Calculated properties

crystal  space group  theory  remark  average volume per atom [Å^3/atom]  experiment
Pb6 Sr1 Y1  #225  hybrid DFT (HSE06)  -  29.8  -
Cd2 S1 Se1 Te4 Zn4  #8  DFT (PBEsol)  -  27.4  -
ordered PbSe₀.₂₅Te₀.₅S₀.₂₅  #65  DFT (PBEsol)  -  30.3  -
Hf4 Mg1 Zr5  #123  DFT (r2SCAN)  -  22.9  -
ordered Ga₀.₁₂₅Al₀.₈₇₅As  #25  hybrid DFT (HSE06)  -  22.9  -
La1 Ni2 Zn5  #71  r2SCAN+rVV10  -  16.0  -
P2 Ti1 W1  #164  DFT (r2SCAN)  -  14.7  -
Ta4W3Mo4  C2/m  EAM (force field)  -  16.5  -
PdPt3Te3Se5  R3  DFT (r2SCAN)  -  21.6  -
MnP-type IrSi  -  DFT (r2SCAN)  -  14.1  volume = 13.99 Å³/atom (diffraction)
Zn4S3Te  I-42m  r2SCAN-L  -  21.6  -
Al6 Hf5 Nb1 Pd4  #38  hybrid DFT (HSE06)  -  18.0  -
rock-salt SrS  -  PET-MAD-S 1.6 (machine-learned potential)  -  27.7  volume = 27.14 Å³/atom (diffraction)
ordered InP₀.₂As₀.₄Sb₀.₄  #119  DFT (PBEsol)  -  30.0  -
Mo1 Nb8 V2  #12  DFT (PBEsol)  -  16.5  -
Ge2 La1 Ni1 Ru1  #22  DFT (PBEsol)  -  17.6  -
Bi1 Sc6 Se3  #11  DFT (r2SCAN)  -  22.7  -
LaPt2Ge  Pnma  PET-OMAD-S (machine-learned potential)  -  19.4  -
Mo8 Ti1  #139  EAM (force field)  -  15.8  -
Co5 V4  #139  DFT (PBEsol)  -  11.1  -
YWN3  Ama2  DFT (r2SCAN)  -  14.8  -
Ge1 Hf1 Ta1  #129  DFT (r2SCAN)  -  18.2  -
At1 Cd4 Cl7  #1  hybrid DFT (HSE06)  doubtful: it relaxed to a cell whose proportions differ from the given one's by over 8%  38.4  -
Cs4 O4 Pt1  #12  DFT (PBEsol)  -  23.5  -
Al2 Cu1 Pt1 Ru2  #123  DFT (r2SCAN)  -  13.4  -
Fe1 Pt2  #189  DFT (PBEsol)  -  14.1  -
Cd1 K2 P2 Rb2  #160  DFT (r2SCAN)  -  38.5  -
Al5 Cd1 Mn1  #40  PET-OMat-S (machine-learned potential)  -  16.4  -
ordered Mg₀.₅Hg₀.₅Se₀.₂₅S₀.₇₅  #6  mBEEF  -  25.1  -
ordered Sn₀.₂Ge₀.₄Si₀.₄  #12  DFT (PBEsol)  -  23.7  -
Ba8 Ga2 Zn1  #12  r2SCAN+D4  -  42.8  -
Hf5 Ru1 S1 Zr1  #1  DFT (PBEsol)  -  19.8  -